Computed values

When orthorhombic dicobalt carbide in Pnnm (-0.75% biaxial strain in the (001) plane) is calculated with PET-OMat-S (machine-learned potential), the E(ε) − E(0) is 1.271 meV/atom and the mean biaxial stress (tension positive) is -3.011 GPa.

When orthorhombic Ti5Ga in Cmmm is calculated with AM05, the average DOS within approximately ±0.2 eV of the Fermi level is 1.254 states/eV per atom.

We ran MACE-MPA-0 (machine-learned potential) on alpha-divanadium pentoxide in Pmmn (remark: doubtful: it relaxed to a cell whose proportions differ from the given one's by over 8%) and found that its mean atomic volume is 14.3 A^3/atom. Experimentally, V2O5 (Pmmn) has a volume of 12.65 Å³/atom (diffraction).

When orthorhombic Ga5PAsSb3 in Imm2 (at 1 GPa) is calculated with OFR2, the mean atomic volume is 24.9 A^3/atom.

We ran r2SCAN meta-GGA on rhombohedral Sn4STe3 in R-3m (-1% uniaxial strain along [11-20]) and found that its length of lattice vector c is 43.11 Å, its ρ_calc is 6.145 g/cm³, its mean distance to the closest neighbouring atom is 3.081 Å, its shortest S–neighbor distance in the first coordination shell is 2.946 Å, its distance from S to its farthest first-shell neighbor is 2.972 Å and its strain averaged over the two transverse directions is 0.332 %.

We ran DFT-LDA on tetragonal IrRh3 in I4/mmm and found that its average DOS within approximately ±0.2 eV of the Fermi level is 1.127 states/eV per atom and its mean Fermi speed is 5.151 10⁵ m/s.

When rhombohedral HgZn3Se2Te2 in R3m (+2% uniaxial strain along [1-100]) is calculated with r2SCAN meta-GGA, the lowest q = 0 optical phonon frequency ν_opt (minus sign if imaginary) is 19.53 1/cm.

When tetragonal Rb3KSe2 in P-4m2 is calculated with PET-MAD-S 1.6 (machine-learned potential), the enthalpy of formation is -1.27 eV/atom.

We ran GGA-PBEsol on hexagonal Zr5MoN6 in P-6m2 and found that its average DOS within approximately ±0.4 eV of the Fermi level is 0.412 states/eV per atom.

When cubic NiV in Pm-3m is calculated with vdW-DF2 (remark: doubtful: the cell is unstable against strain in DFT), the elastic stiffness coefficient c11 is 122.2 GPa, the elastic stiffness coefficient c12 is 170.8 GPa and the elastic stiffness coefficient c44 is 61.93 GPa.

We ran HSE06 hybrid DFT on LaYO4 in P1 (+4.5% biaxial strain in the (010) plane, other dimensions held) and found that its calculated band gap E_g is 4.30 eV.

When tetragonal SrAgLaIn in P4mm (on the lattice of SrMgLaIn) is calculated with GGA-PBEsol (remark: doubtful), the mean Fermi speed is 2.760 10⁵ m/s.

We ran HSE06+BSE on rhombohedral barium metatitanate (-2.4% uniaxial strain along [1-100]) and found that its binding energy of the lowest Q = 0 exciton is 0.414 eV and its refractive index n at 589 nm with electron-hole interaction is 2.449. In experiments on unstrained BaTiO3 (P4mm), the refractive index is 2.4 (average index).

When tetragonal ZrTi5Zn2In4 in I4mm is calculated with GGA-PBEsol, the average DOS within approximately ±0.4 eV of the Fermi level is 0.900 states/eV per atom, the Hill-averaged shear modulus G_H is 57.11 GPa, the Young's modulus (Voigt–Reuss–Hill average) is 146.4 GPa, the frequency of the highest optical mode at Γ in the computed cell is 262.5 1/cm, the mixing enthalpy with respect to P4/mmm Zr3ZnIn2 and P4/mmm Ti3ZnIn2 is 5.532 meV/atom and the VRH Poisson's ratio is 0.281.

When Co7Ag in Fm-3m is calculated with r²SCAN+rVV10, the average DOS within approximately ±0.2 eV of the Fermi level is 0.932 states/eV per atom, the spin polarization P close to the Fermi level is -68.65 % and the largest single-site spin moment (m_max) is 1.956 μ_B.

We ran GGA-PBEsol on In2AlP2As in Cm (at 1.5 GPa) and found that its calculated band gap E_g is 0.91 eV.